Relaxed structures from a DFT study of interstitial F in SrBi2Ta2O9 (Cmc21)

They can include metastable forms and reference structures, such as a clean host or a free molecule. Learned potentials proposed many of the starting structures, and made any amorphous part.

A periodic cell (Bi36FO162Sr18Ta36, atomic moments summing to 0.9 μB), relaxed in r2SCAN with forces of up to 0.19 eV/Å left:
253
Lattice="12.5713 8.3291 0 12.5713 -8.3291 0 0 0 -16.6749" pbc="T T T"
Bi 7.53 -1.198 -16.302
Bi 17.581 -1.217 -16.304
Bi 5.02 1.576 -16.305
Bi 20.106 1.562 -16.34
Bi 7.533 4.336 -16.313
Bi 17.579 4.357 -16.276
O 10.456 -2.71 -15.516
O 14.688 -2.704 -15.522
O 2.166 0.088 -15.516
O 23.02 0.064 -15.507
O 10.461 2.839 -15.509
O 14.695 2.839 -15.51
O 10.877 -5.51 -15.398
O 14.272 -5.503 -15.397
O 10.879 0.043 -15.403
O 14.271 0.044 -15.4
O 10.866 5.585 -15.393
O 14.353 5.582 -15.382
O 6.294 -2.675 -15.101
O 18.849 -2.681 -15.113
O 6.265 0.102 -15.104
O 18.857 0.082 -15.109
O 6.302 2.877 -15.114
O 18.828 2.876 -15.121
O 12.583 -7.2 -14.086
O 12.57 -1.639 -14.082
O 8.622 -1.001 -14.116
O 16.515 -1.011 -14.09
O 3.955 1.789 -14.099
O 21.198 1.778 -14.08
O 12.584 3.922 -14.079
O 8.619 4.539 -14.098
O 16.548 4.519 -14.077
Ta 10.467 -6.933 -14.013
Ta 14.676 -6.929 -14.008
Sr 12.57 -4.16 -13.992
Ta 10.471 -1.379 -14.013
Ta 14.669 -1.379 -14.009
Sr 12.573 1.398 -13.99
Ta 10.466 4.178 -14.012
Ta 14.688 4.166 -13.999
Sr 12.584 6.931 -13.994
Bi 7.538 -4.351 -13.549
Bi 17.601 -4.337 -13.525
Bi 5.03 -1.563 -13.518
Bi 20.108 -1.557 -13.537
Bi 7.542 1.214 -13.525
Bi 17.599 1.21 -13.548
O 10.456 -2.857 -12.738
O 14.684 -2.865 -12.744
O 2.123 -0.085 -12.739
O 23.036 -0.076 -12.726
O 10.459 2.692 -12.74
O 14.693 2.679 -12.737
O 10.889 -5.609 -12.623
O 14.267 -5.611 -12.617
O 10.874 -0.058 -12.623
O 14.262 -0.063 -12.617
O 10.877 5.493 -12.618
O 14.281 5.486 -12.611
O 6.305 -2.871 -12.328
O 18.844 -2.863 -12.334
O 6.272 -0.093 -12.329
O 18.871 -0.09 -12.338
O 6.302 2.686 -12.332
O 18.84 2.679 -12.348
O 8.624 -4.559 -11.336
O 16.523 -4.552 -11.334
O 12.574 -3.924 -11.3
O 3.952 -1.776 -11.328
O 21.195 -1.776 -11.332
O 8.624 0.996 -11.333
O 16.52 0.991 -11.327
O 12.57 1.629 -11.304
O 12.576 7.178 -11.302
Sr 12.572 -6.958 -11.213
Ta 10.471 -4.185 -11.238
Ta 14.673 -4.18 -11.235
Sr 12.571 -1.404 -11.215
Ta 10.473 1.379 -11.238
Ta 14.674 1.369 -11.231
Sr 12.572 4.151 -11.209
Ta 10.471 6.924 -11.233
Ta 14.672 6.927 -11.23
Bi 7.538 -1.21 -10.754
Bi 17.599 -1.218 -10.769
Bi 20.106 1.564 -10.769
Bi 7.545 4.346 -10.757
Bi 17.589 4.343 -10.771
Bi 5.031 1.57 -10.747
O 10.455 -2.71 -9.956
O 14.691 -2.703 -9.964
O 2.124 0.072 -9.958
O 10.454 2.847 -9.957
O 14.686 2.85 -9.959
O 23.029 0.058 -9.941
O 10.875 -5.511 -9.85
O 14.273 -5.506 -9.845
O 10.877 0.048 -9.847
O 14.264 0.05 -9.841
O 10.877 5.597 -9.844
O 14.266 5.604 -9.839
O 6.282 -2.68 -9.561
O 18.84 -2.687 -9.56
O 18.865 0.091 -9.57
O 6.306 2.869 -9.552
O 18.827 2.864 -9.585
O 6.274 0.093 -9.55
O 16.52 -1 -8.567
O 3.952 1.767 -8.554
O 8.622 4.551 -8.56
O 16.516 4.555 -8.553
O 12.576 -7.193 -8.532
Ta 10.468 -6.926 -8.454
Ta 14.674 -6.928 -8.457
O 12.578 -1.631 -8.537
Ta 10.477 -1.364 -8.467
Ta 14.67 -1.376 -8.457
O 8.624 -1.014 -8.548
O 21.194 1.784 -8.549
O 12.569 3.919 -8.524
Ta 10.47 4.179 -8.452
Ta 14.67 4.178 -8.454
Sr 12.58 -4.153 -8.448
Sr 12.573 1.4 -8.431
Sr 12.566 6.949 -8.431
Bi 7.526 -4.304 -8.025
Bi 17.604 -4.333 -7.972
Bi 5.024 -1.554 -7.974
Bi 20.105 -1.566 -7.986
Bi 7.54 1.22 -7.971
Bi 17.58 1.2 -8.014
O 14.684 -2.858 -7.187
O 10.498 -2.842 -7.179
O 2.105 -0.075 -7.173
O 10.454 2.7 -7.177
O 14.681 2.699 -7.182
O 10.901 -5.6 -7.082
O 14.272 -5.604 -7.068
O 10.879 -0.052 -7.07
O 14.274 -0.057 -7.065
O 23.031 -0.053 -7.143
O 10.872 5.505 -7.065
O 14.26 5.503 -7.062
O 6.299 -2.855 -6.777
O 18.84 -2.864 -6.782
O 6.266 -0.081 -6.772
O 18.859 -0.083 -6.805
O 6.302 2.686 -6.773
O 18.815 2.71 -6.829
O 8.634 -4.541 -5.914
O 16.528 -4.546 -5.785
O 3.95 -1.767 -5.774
O 21.187 -1.79 -5.793
O 8.624 0.994 -5.776
O 16.525 1.014 -5.788
Sr 12.588 -6.956 -5.681
Ta 10.473 -4.165 -5.707
Ta 14.681 -4.175 -5.678
O 12.575 -3.923 -5.741
Sr 12.576 -1.396 -5.658
Ta 10.475 1.373 -5.673
Ta 14.678 1.375 -5.674
O 12.572 1.626 -5.746
Ta 10.458 6.921 -5.665
Ta 14.671 6.924 -5.675
O 12.559 7.187 -5.718
Sr 12.57 4.149 -5.649
Bi 20.092 1.611 -5.331
Bi 7.542 -1.189 -5.193
Bi 17.615 -1.195 -5.184
Bi 5.035 1.574 -5.196
Bi 7.538 4.354 -5.177
Bi 17.597 4.356 -5.189
O 10.427 -2.725 -4.398
O 14.692 -2.698 -4.409
O 2.106 0.063 -4.387
O 10.469 2.835 -4.392
O 14.698 2.847 -4.401
O 10.973 -5.515 -4.319
O 14.298 -5.501 -4.287
O 10.87 0.034 -4.292
O 22.948 0.031 -4.336
O 14.271 0.051 -4.285
O 10.873 5.589 -4.286
O 14.285 5.592 -4.292
O 6.292 -2.668 -3.978
O 18.825 -2.689 -3.995
O 6.273 0.104 -3.994
O 18.899 0.124 -4.001
O 6.294 2.869 -3.984
O 18.882 2.891 -4.03
O 8.994 -5.907 -3.579
O 12.539 -7.157 -3.038
O 12.568 -1.641 -2.98
O 8.62 -1.01 -2.987
O 16.521 -0.998 -3.003
O 3.948 1.739 -2.962
O 12.585 3.917 -2.971
O 8.63 4.53 -2.992
O 16.529 4.548 -2.995
Ta 14.679 -6.922 -2.897
Sr 12.575 -4.156 -2.873
Ta 10.47 -1.382 -2.894
Ta 14.675 -1.376 -2.898
Sr 12.57 1.395 -2.875
Ta 23.088 1.355 -2.857
Ta 10.473 4.174 -2.888
Ta 14.678 4.17 -2.89
Sr 12.599 6.931 -2.881
Bi 17.609 -4.315 -2.402
Bi 7.493 -4.219 -2.428
Bi 5.002 -1.528 -2.389
Bi 20.115 -1.519 -2.392
Bi 7.543 1.225 -2.407
Bi 17.609 1.224 -2.43
F 21.222 0.858 -2.031
O 10.457 -2.868 -1.625
O 14.69 -2.862 -1.631
O 2.048 -0.075 -1.615
O 23.384 -0.125 -1.571
O 10.462 2.686 -1.622
O 14.691 2.694 -1.619
O 10.881 -5.631 -1.491
O 14.243 -5.618 -1.507
O 10.876 -0.065 -1.504
O 14.265 -0.063 -1.504
O 10.901 5.477 -1.492
O 14.288 5.5 -1.504
O 18.868 2.681 -1.258
O 18.832 -2.863 -1.196
O 6.265 -2.828 -1.19
O 6.261 -0.071 -1.214
O 18.821 -0.11 -1.204
O 6.308 2.699 -1.206
O 21.223 -1.729 -0.267
O 8.622 -4.552 -0.211
O 16.509 -4.562 -0.224
O 12.574 -3.923 -0.186
O 3.963 -1.752 -0.225
O 8.624 1.001 -0.214
O 16.521 1.005 -0.22
O 12.574 1.629 -0.186
Sr 12.577 -6.989 -0.076
Ta 10.465 -4.188 -0.113
Ta 14.659 -4.182 -0.116
Sr 12.571 -1.405 -0.093
Ta 10.476 1.373 -0.115
Ta 14.675 1.369 -0.115
Sr 12.594 4.158 -0.078
Ta 10.503 6.921 -0.114
Ta 14.669 6.929 -0.096
O 12.627 7.106 -0.042

A periodic cell (Bi36FO162Sr18Ta36, charge +2, atomic moments summing to 0.9 μB), relaxed in r2SCAN:
253
Lattice="12.5713 8.3291 0 12.5713 -8.3291 0 0 0 -16.6749" pbc="T T T"
Bi 7.552 -1.211 -16.302
Bi 17.592 -1.184 -16.282
Bi 5.052 1.604 -16.322
Bi 20.116 1.574 -16.307
Bi 17.615 4.317 -16.309
Bi 7.582 4.369 -16.259
O 10.461 -2.714 -15.518
O 14.703 -2.718 -15.525
O 2.102 0.065 -15.533
O 22.984 0.084 -15.505
O 10.452 2.835 -15.503
O 14.671 2.853 -15.517
O 10.867 -5.507 -15.398
O 14.275 -5.52 -15.423
O 10.871 0.037 -15.401
O 14.268 0.044 -15.402
O 10.795 5.586 -15.382
O 14.264 5.585 -15.368
O 6.285 -2.675 -15.114
O 18.848 -2.666 -15.101
O 6.28 0.1 -15.107
O 18.874 0.11 -15.097
O 6.316 2.89 -15.115
O 18.838 2.879 -15.111
O 12.564 -7.19 -14.084
O 12.581 -1.642 -14.085
O 8.625 -1.014 -14.085
O 16.521 -1 -14.125
O 3.95 1.764 -14.137
O 21.181 1.792 -14.094
O 12.552 3.921 -14.066
O 8.595 4.518 -14.096
O 16.518 4.539 -14.096
Ta 10.454 -6.925 -13.999
Sr 12.581 -4.166 -13.992
Ta 10.471 -1.381 -14.012
Ta 14.669 -1.379 -14.012
Ta 2.101 1.391 -14.019
Sr 12.565 1.39 -13.992
Ta 10.456 4.161 -13.991
Ta 14.677 4.168 -13.998
Sr 12.546 6.936 -13.97
Bi 7.539 -4.332 -13.521
Bi 17.607 -4.331 -13.522
Bi 5.03 -1.553 -13.539
Bi 20.108 -1.543 -13.52
Bi 7.547 1.214 -13.535
Bi 17.6 1.225 -13.527
O 10.472 -2.857 -12.731
O 14.694 -2.864 -12.745
O 2.116 -0.091 -12.749
O 23.012 -0.078 -12.728
O 10.434 2.684 -12.723
O 14.697 2.675 -12.749
O 10.874 -5.605 -12.616
O 14.285 -5.616 -12.625
O 10.88 -0.059 -12.62
O 14.277 -0.066 -12.615
O 10.845 5.491 -12.607
O 14.268 5.481 -12.604
O 6.295 -2.855 -12.327
O 18.842 -2.859 -12.327
O 6.274 -0.092 -12.336
O 18.87 -0.08 -12.33
O 6.302 2.68 -12.341
O 18.834 2.696 -12.327
O 16.529 -4.555 -11.325
O 8.616 -4.537 -11.333
O 12.58 -3.939 -11.292
O 3.948 -1.772 -11.324
O 21.179 -1.77 -11.307
O 8.628 0.983 -11.31
O 16.512 0.989 -11.312
O 12.576 1.638 -11.314
O 12.562 7.18 -11.303
Sr 12.578 -6.949 -11.206
Ta 10.467 -4.18 -11.235
Ta 14.679 -4.179 -11.235
Sr 12.566 -1.415 -11.231
Ta 10.473 1.364 -11.225
Ta 14.666 1.394 -11.247
Sr 12.56 4.162 -11.198
Ta 10.462 6.927 -11.224
Ta 14.671 6.927 -11.23
Bi 7.54 -1.224 -10.784
Bi 17.591 -1.195 -10.76
Bi 5.035 1.559 -10.766
Bi 7.555 4.361 -10.77
Bi 17.59 4.352 -10.759
Bi 20.107 1.573 -10.747
O 14.699 -2.686 -9.971
O 2.109 0.08 -9.96
O 14.691 2.86 -9.962
O 10.467 -2.714 -9.945
O 23.021 0.068 -9.941
O 10.466 2.838 -9.939
O 10.858 -5.51 -9.847
O 14.287 -5.492 -9.828
O 10.901 0.036 -9.84
O 14.233 0.065 -9.845
O 10.873 5.603 -9.839
O 14.267 5.612 -9.831
O 6.301 -2.69 -9.554
O 6.287 0.088 -9.572
O 18.869 0.093 -9.554
O 6.308 2.874 -9.577
O 18.827 -2.702 -9.542
O 18.831 2.872 -9.548
O 16.515 -0.96 -8.579
O 8.622 4.559 -8.557
O 12.568 -7.168 -8.518
Ta 10.456 -6.924 -8.46
Sr 12.548 -4.17 -8.463
O 12.588 -1.655 -8.504
Ta 10.48 -1.376 -8.454
Ta 14.659 -1.31 -8.512
O 8.631 -1 -8.542
Ta 2.111 1.4 -8.452
O 3.959 1.763 -8.543
O 21.18 1.767 -8.542
O 12.577 3.937 -8.511
O 16.516 4.574 -8.544
Sr 12.558 1.424 -8.421
Ta 10.465 4.186 -8.449
Ta 14.667 4.184 -8.447
Sr 12.573 6.958 -8.43
Bi 17.66 -4.297 -8.059
Bi 7.52 -4.316 -7.988
Bi 5.017 -1.574 -7.988
Bi 20.109 -1.543 -7.973
Bi 7.597 1.18 -8.041
Bi 17.592 1.228 -7.991
O 10.486 -2.844 -7.159
O 14.773 -2.847 -7.222
O 2.099 -0.079 -7.175
O 23.051 -0.051 -7.153
O 10.464 2.715 -7.164
O 14.693 2.691 -7.187
O 10.861 -5.587 -7.069
O 14.27 -0.063 -7.062
O 10.881 -0.045 -7.072
O 10.87 5.519 -7.062
O 14.271 -5.622 -7.034
O 14.273 5.502 -7.039
O 6.293 -2.851 -6.78
O 18.839 -2.85 -6.778
O 18.875 -0.056 -6.772
O 6.275 -0.046 -6.801
O 6.357 2.714 -6.839
O 18.827 2.706 -6.772
O 8.609 -4.515 -5.76
Ta 14.693 -4.073 -5.805
O 3.953 -1.769 -5.782
O 21.176 -1.73 -5.78
O 8.622 0.995 -5.795
O 16.517 0.99 -5.769
Sr 12.526 -6.963 -5.713
O 16.491 -4.618 -5.717
Ta 10.447 -4.183 -5.678
O 12.619 -3.95 -5.729
Sr 12.547 -1.387 -5.651
Ta 10.465 1.373 -5.674
Ta 14.667 1.38 -5.671
O 12.575 1.629 -5.739
Ta 10.459 6.928 -5.672
Ta 14.677 6.928 -5.668
O 12.579 7.189 -5.697
Sr 12.565 4.157 -5.642
Bi 5.141 1.585 -5.388
Bi 7.548 -1.202 -5.182
Bi 17.587 -1.178 -5.187
Bi 20.059 1.561 -5.234
Bi 7.575 4.37 -5.191
Bi 17.594 4.353 -5.189
O 10.494 -2.718 -4.391
O 14.692 -2.741 -4.393
O 2.201 0.136 -4.411
O 23.021 0.063 -4.372
O 10.441 2.836 -4.389
O 14.684 2.863 -4.405
O 10.846 -5.524 -4.282
F 14.204 -5.503 -4.281
O 10.868 0.045 -4.288
O 14.277 0.039 -4.289
O 10.829 5.585 -4.295
O 14.284 5.637 -4.251
O 6.313 -2.693 -3.99
O 18.851 -2.675 -3.973
O 6.263 0.114 -4.012
O 18.863 0.103 -3.999
O 6.318 2.889 -4.048
O 18.824 2.864 -3.988
O 3.88 2.017 -3.2
O 12.6 -7.191 -3.048
O 12.575 -1.625 -2.97
O 8.618 -1.031 -3.027
O 16.525 -1.025 -3.006
O 12.557 3.935 -2.978
O 8.6 4.537 -2.998
O 16.513 4.561 -2.977
Sr 12.538 -4.127 -2.878
Ta 10.47 -1.376 -2.897
Ta 14.67 -1.38 -2.893
Sr 12.57 1.395 -2.873
Ta 22.967 1.404 -2.892
O 21.145 1.725 -2.914
Ta 10.445 4.16 -2.887
Ta 14.667 4.176 -2.882
Sr 12.488 6.873 -2.865
Ta 1.931 1.244 -2.812
Bi 17.72 -4.194 -2.453
Bi 7.522 -4.327 -2.413
Bi 5.06 -1.554 -2.408
Bi 20.148 -1.5 -2.385
Bi 7.549 1.223 -2.422
Bi 17.596 1.23 -2.404
O 3.99 1.043 -2.223
O 10.471 -2.862 -1.626
O 14.676 -2.87 -1.632
O 1.802 -0.192 -1.602
O 23.087 -0.07 -1.61
O 10.453 2.691 -1.613
O 14.685 2.674 -1.638
O 10.903 -5.624 -1.518
O 14.276 -5.636 -1.55
O 10.862 -0.062 -1.505
O 14.282 -0.069 -1.501
O 10.833 5.49 -1.496
O 14.234 5.451 -1.461
O 6.299 2.694 -1.269
O 6.309 -2.874 -1.204
O 18.873 -2.827 -1.211
O 6.321 -0.116 -1.213
O 18.881 -0.066 -1.213
O 18.82 2.704 -1.198
O 16.524 -4.575 -0.255
O 3.917 -1.711 -0.282
O 8.633 -4.564 -0.236
O 12.58 -3.943 -0.2
O 21.166 -1.738 -0.233
O 8.617 1.004 -0.214
O 16.521 1.008 -0.203
O 12.569 1.617 -0.19
Ta 10.477 -4.185 -0.117
Ta 14.678 -4.182 -0.126
Sr 12.573 -1.406 -0.095
Ta 10.464 1.363 -0.11
Ta 14.667 1.374 -0.113
Sr 12.53 4.138 -0.073
Ta 10.465 6.927 -0.09
Ta 14.639 6.875 -0.075
O 12.51 7.114 -0.072
Sr 12.534 -6.981 -0.043

A periodic cell (Bi36FO162Sr18Ta36, charge +5), relaxed in r2SCAN with forces of up to 0.17 eV/Å left:
253
Lattice="12.5713 8.3291 0 12.5713 -8.3291 0 0 0 -16.6749" pbc="T T T"
Bi 7.495 -1.338 -16.643
Bi 20.041 1.601 -16.374
Bi 7.642 4.565 -16.433
Bi 17.581 -1.187 -16.33
Bi 17.57 4.407 -16.295
O 10.369 -2.689 -15.497
O 14.716 -2.703 -15.523
O 2.15 0.061 -15.507
O 22.982 0.072 -15.491
O 10.445 2.837 -15.541
O 14.696 2.85 -15.511
O 10.813 -5.517 -15.395
O 14.383 -5.523 -15.396
O 14.297 0.04 -15.414
O 10.845 0.053 -15.426
O 6.191 0.313 -15.354
O 10.855 5.579 -15.402
O 14.229 5.592 -15.411
O 6.925 1.49 -15.286
O 6.123 2.579 -15.327
O 18.831 -2.713 -15.169
O 6.271 -2.51 -15.216
O 18.866 0.104 -15.131
O 18.809 2.907 -15.112
O 8.59 4.555 -14.208
O 12.595 -7.189 -14.113
O 12.545 -1.604 -14.103
O 16.553 -1.036 -14.122
O 16.513 4.633 -14.144
Ta 14.517 -6.968 -14.025
Sr 12.564 -4.143 -14.017
Ta 10.505 -1.355 -14.019
Ta 14.708 -1.366 -14.029
O 8.636 -0.8 -13.962
Sr 12.59 1.382 -14.042
Ta 22.95 1.412 -14.005
O 21.13 1.762 -13.996
O 12.549 3.892 -14.032
Ta 10.424 4.145 -14.028
Ta 14.654 4.177 -14.017
Sr 12.53 6.906 -13.981
F 3.932 1.669 -13.87
Bi 17.629 1.228 -13.555
Bi 7.553 -4.355 -13.498
Bi 20.099 -1.552 -13.54
Bi 17.62 -4.311 -13.361
Bi 4.972 -1.606 -13.444
Bi 7.845 1.099 -13.064
O 10.464 -2.843 -12.752
O 14.661 -2.845 -12.761
O 10.231 2.61 -12.79
O 2.08 -0.087 -12.743
O 23.065 -0.075 -12.74
O 14.742 2.707 -12.738
O 10.895 -5.607 -12.636
O 14.263 -5.609 -12.636
O 10.904 -0.04 -12.604
O 14.298 -0.036 -12.63
O 10.812 5.453 -12.614
O 14.275 5.498 -12.629
O 6.422 2.671 -12.391
O 6.26 -2.921 -12.339
O 18.822 -2.849 -12.33
O 6.319 -0.129 -12.297
O 18.878 -0.084 -12.335
O 18.841 2.676 -12.32
O 8.618 -4.524 -11.372
O 16.549 -4.496 -11.432
O 3.953 -1.765 -11.381
O 12.562 1.696 -11.361
Ta 14.645 -4.178 -11.25
O 12.592 -3.93 -11.306
O 21.172 -1.744 -11.342
O 16.567 1.028 -11.267
O 12.573 7.147 -11.308
Sr 12.555 -6.962 -11.192
Ta 10.469 -4.175 -11.248
Sr 12.602 -1.42 -11.228
O 8.668 0.949 -11.15
Ta 10.639 1.394 -11.196
Ta 14.742 1.379 -11.241
Sr 12.596 4.215 -11.197
Ta 10.457 6.925 -11.234
Ta 14.657 6.931 -11.233
Bi 20.107 1.513 -10.767
Bi 17.605 -1.227 -10.741
Bi 17.59 4.258 -10.74
Bi 7.625 4.362 -10.668
Bi 7.57 -1.363 -10.634
Bi 5.038 1.487 -10.64
O 10.456 -2.693 -9.979
O 14.704 -2.697 -9.983
O 2.119 0.073 -9.969
O 23.036 0.081 -9.963
O 10.495 2.891 -9.992
O 14.674 2.851 -9.957
O 10.857 -5.493 -9.851
O 14.33 -5.493 -9.855
O 14.244 0.065 -9.865
O 10.918 0.072 -9.824
O 10.861 5.624 -9.836
O 14.302 5.607 -9.836
O 6.341 2.847 -9.578
O 18.846 2.829 -9.557
O 6.281 -2.752 -9.534
O 18.856 -2.688 -9.547
O 6.281 0.029 -9.531
O 18.888 0.07 -9.549
O 8.637 -1.041 -8.56
O 16.525 -1.002 -8.568
O 3.982 1.714 -8.592
O 8.631 4.532 -8.57
O 12.599 -7.162 -8.544
Ta 10.46 -6.923 -8.459
O 12.573 -1.646 -8.546
Ta 14.676 -1.368 -8.472
O 21.186 1.758 -8.526
O 12.572 3.942 -8.52
O 16.537 4.527 -8.518
Sr 12.588 -4.175 -8.43
Ta 10.514 -1.395 -8.441
Ta 2.101 1.393 -8.45
Sr 12.61 1.411 -8.386
Ta 10.503 4.188 -8.438
Ta 14.684 4.179 -8.446
Sr 12.575 6.959 -8.428
Bi 7.556 -4.361 -7.975
Bi 17.628 -4.301 -7.987
Bi 20.128 -1.531 -7.967
Bi 7.59 1.19 -7.995
Bi 17.594 1.213 -8.008
Bi 4.994 -1.594 -7.945
O 10.49 -2.86 -7.174
O 14.674 -2.848 -7.195
O 2.124 -0.07 -7.176
O 23.057 -0.064 -7.176
O 10.468 2.689 -7.2
O 14.682 2.696 -7.178
O 10.885 -5.603 -7.073
O 14.311 -5.608 -7.069
O 10.882 -0.06 -7.068
O 14.281 -0.055 -7.074
O 10.868 5.507 -7.056
O 14.279 5.506 -7.061
O 6.314 -2.866 -6.772
O 18.867 -2.875 -6.796
O 6.268 -0.077 -6.774
O 18.874 -0.076 -6.782
O 6.319 2.659 -6.829
O 18.829 2.69 -6.781
O 8.625 -4.565 -5.788
O 16.555 -4.511 -5.823
O 3.96 -1.763 -5.779
O 21.194 -1.754 -5.771
O 8.623 1.001 -5.798
O 16.535 0.983 -5.772
Sr 12.574 -6.934 -5.673
Ta 10.474 -4.192 -5.673
Ta 14.706 -4.161 -5.693
O 12.592 -3.96 -5.715
Sr 12.584 -1.409 -5.653
Ta 23.049 -1.385 -5.67
Ta 10.475 1.375 -5.678
Ta 14.684 1.376 -5.672
O 12.582 1.621 -5.736
Ta 14.673 6.927 -5.671
O 12.58 7.198 -5.731
Sr 12.581 4.156 -5.647
Bi 5.106 1.538 -5.339
Bi 17.598 4.297 -5.254
Bi 7.553 -1.231 -5.23
Bi 17.565 -1.176 -5.226
Bi 20.099 1.549 -5.245
Bi 7.601 4.357 -5.244
O 10.45 -2.721 -4.389
O 14.717 -2.706 -4.407
O 2.142 0.076 -4.379
O 23.015 0.076 -4.378
O 10.46 2.854 -4.415
O 14.72 2.854 -4.4
O 10.861 -5.518 -4.283
O 14.367 -5.511 -4.274
O 10.85 0.043 -4.294
O 14.289 0.047 -4.292
O 10.875 5.608 -4.293
O 14.287 5.614 -4.285
O 6.279 0.092 -4.058
O 6.281 2.904 -4.099
O 6.296 -2.71 -4.037
O 18.88 -2.668 -4.035
O 18.873 0.07 -3.998
O 18.826 2.848 -4.029
O 12.563 -7.18 -2.97
O 12.581 -1.629 -3.009
O 16.538 -1.035 -3.001
O 21.16 1.777 -2.975
O 12.594 3.938 -2.988
O 8.616 4.536 -3.017
O 16.527 4.586 -2.983
Ta 14.579 -6.933 -2.908
Sr 12.56 -4.142 -2.903
Ta 10.481 -1.372 -2.905
Ta 14.673 -1.368 -2.907
O 8.62 -1.008 -2.942
Sr 12.577 1.404 -2.897
Ta 23.002 1.411 -2.891
Ta 10.463 4.189 -2.911
Ta 14.663 4.179 -2.898
Sr 12.561 6.94 -2.884
O 3.922 1.681 -2.657
Bi 17.666 -4.16 -2.63
Bi 4.971 -1.63 -2.576
Bi 7.539 -4.372 -2.493
Bi 20.112 -1.454 -2.525
Bi 7.584 1.23 -2.52
Bi 17.569 1.224 -2.421
O 10.516 -2.834 -1.595
O 14.634 -2.843 -1.619
O 2.024 -0.062 -1.582
O 22.998 -0.055 -1.596
O 10.508 2.718 -1.638
O 14.703 2.708 -1.621
O 10.86 -5.585 -1.508
O 14.191 -5.599 -1.496
O 10.928 -0.051 -1.53
O 14.285 -0.047 -1.52
O 10.857 5.515 -1.515
O 14.243 5.508 -1.506
O 6.217 2.686 -1.403
O 6.324 -2.803 -1.276
O 18.863 -2.809 -1.323
O 6.238 -0.077 -1.331
O 18.899 -0.045 -1.227
O 18.813 2.72 -1.249
Bi 4.586 1.581 -0.538
O 16.488 -4.602 -0.366
O 8.652 0.977 -0.419
O 8.589 -4.486 -0.25
O 3.935 -1.749 -0.277
O 21.185 -1.832 -0.189
O 16.534 0.997 -0.237
Ta 10.473 1.367 -0.159
O 12.592 1.617 -0.182
Sr 12.533 -6.941 -0.115
Ta 10.432 -4.168 -0.116
Ta 14.633 -4.161 -0.14
O 12.572 -3.943 -0.087
Sr 12.578 -1.394 -0.118
Ta 14.676 1.38 -0.131
Sr 12.548 4.137 -0.111
Ta 10.51 6.936 -0.105
Ta 14.672 6.909 -0.122
O 12.521 7.191 -0.147
